DFT results

formula, space group, system, method, remark, result, experiment
LuYRu2Si2, P4mm, -, r²SCAN, -, formation energy -0.9 eV/atom, -
Si5Sn, I-4m2, -, GFN1-xTB (tight binding), -, bulk modulus 81 GPa, -
AlSn3C3N, Pm, -, SevenNet-0 (machine-learned potential), -, volume 15 Å³/atom, -
rock salt lead telluride, Fm-3m, -, SevenNet-0 (machine-learned potential), -, volume 35 Å³/atom, volume 33.90 Å³/atom (diffraction)
Ca4AsSbO, I4mm, biaxially strained by -0.8% in the (100) plane, HSE06, -, lowest optical phonon at the zone centre (negative if imaginary) 91.09 cm⁻¹, -
TiZr3N4, Pmmm, -, HSE06, -, theoretical band gap 0.0 eV, -
Cs2AsCl5, I4mm, on the lattice of Fr2AsCl5, r²SCAN, -, static dielectric constant 7, -
MgCd3SeTe2S, Pm, -, HISS, -, theoretical smallest direct gap 1.575 eV, -
GaAl3SbAs3, P3m1, -, PET-OMAD-S (machine-learned potential), -, formation energy -0.3 eV/atom, -
Ca3Li2Zn2P4, P-3m1, -, r²SCAN, -, hole mass (harmonic mean over directions) 0.302 m_e, -
MgO (magnesium oxide), Fm-3m, -2% [001] uniaxial strain, r²SCAN, -, theoretical smallest direct gap 5.814 eV, "unstrained MgO (rock-salt, Fm-3m): band gap 7.8 eV (approximate)"
In2Ga5N7, R3m, -, HSE06, -, theoretical smallest direct gap 1.367 eV; hole mass (harmonic mean over directions) 0.553 m_e, -
FeAlGe, P4/nmm, shear strain of +2.25% between the [110] and [001] directions, HSE06, without LO-TO splitting, highest zone-center phonon frequency 379 cm-1, -
Sr2PbO4 (strontium orthoplumbate), P2_1/m, in the Sr2GeO4 lattice, r²SCAN, -, mean distance to the nearest neighbour 2.113 Å; mean distance from the Pb site to its 4 nearest neighbours 2.027 Å, -
CdZn7S7Se, P3m1, -, mBJ, -, theoretical band gap 2.1 eV, -
Ga2AlInN2As2, Pm, -, r²SCAN, -, formation energy -0.4 eV/atom, -